{"formula": "Ga4P2AsSb", "sg": "Cm", "xc": "PET-OMat-S (machine-learned potential)", "atomic volume [A^3/atom]": 23.8}
{"formula": "Cd1 Sb2 Sn1", "sg": "I-42d", "xc": "GGA-PBEsol", "atomic volume [A^3/atom]": 34.3}
{"formula": "ordered Ba0.5Ca0.5Te", "sg": "P4/mmm", "xc": "GGA-PBEsol", "atomic volume [A^3/atom]": 37.2}
{"formula": "B1 Cd1 Li1 O3", "sg": "P-1", "xc": "HSE06", "atomic volume [A^3/atom]": 11.1, "measured": "volume 10.99 Å³/atom (diffraction)"}
{"formula": "Hf2 Pb1 W1", "sg": "P4/mmm", "xc": "GGA-PBEsol", "atomic volume [A^3/atom]": 20.0}
{"formula": "Cd1 Mg1 Se1 Te1", "sg": "Cc", "xc": "MACE-MPA-0 (machine-learned potential)", "atomic volume [A^3/atom]": 31.9}
{"formula": "Cd3Hg2S2Te3", "sg": "Cm", "xc": "GGA-PBEsol", "atomic volume [A^3/atom]": 30.4}
{"formula": "Ba1 Ca1 O12 Sr2 Ti2 Zr2", "sg": "R3m", "xc": "GGA-PBEsol", "atomic volume [A^3/atom]": 13.1}